| Formula | Symmetry | Case | observed | Method | Remark | net magnetic moment μ [μB/atom] |
|---|---|---|---|---|---|---|
| Br$_{4}$FeNa$_{2}$ | Cmmm | - | - | PBEsol+SOC | - | 0.57 |
| Ba$_{3}$Bi$_{2}$FeO$_{9}$ | P-3m1 | - | - | r²SCAN+rVV10 | - | 0.30 |
| CaFeO$_{3}$ | Pm-3m | using the BaFeO$_{3}$ cell parameters | - | r²SCAN+SOC | - | 0.80 |
| CeCuGe | P63/mmc | +1.6% biaxial strain in the (0001) plane, other dimensions held | unstrained CeCuGe (P63/mmc): saturation moment per atom = 0.4 μB (powder, 4.2 K, magnetization to 35 T extrapolated to zero field) | r²SCAN | - | 0.34 |
| FePd$_{3}$Zn$_{2}$ | P4/mmm | - | - | HSE | - | 0.60 |
| MnO$_{3}$Si | R-3 | (0001)-plane biaxial strain: -0.8% | - | HSE | - | 0.00 |
| WRuCo2 | I-4m2 | - | - | r²SCAN | - | 0.70 |
| Ti3Fe6In2Ga | Immm | - | - | DFT-LDA | - | 0.21 |
| CoCu$_{2}$InSe$_{4}$ | I-42m | - | - | r²SCAN | - | 0.28 |
| Fe$_{3}$VZr$_{2}$ | R-3m | P = 16 GPa | - | optB88-vdW+SOC | - | 0.33 |
| CrO$_{6}$Sr$_{2}$Ta | I4/m | - | - | WC | not the ground state | 0.30 |
| L12 FePt$_{3}$ | - | - | FePt3 (disordered, Fm-3m): saturation moment per atom = 1 μB (disordered by plastic deformation, 24.9 at.% Fe) | DFT-LDA | not the ground state | 1.03 |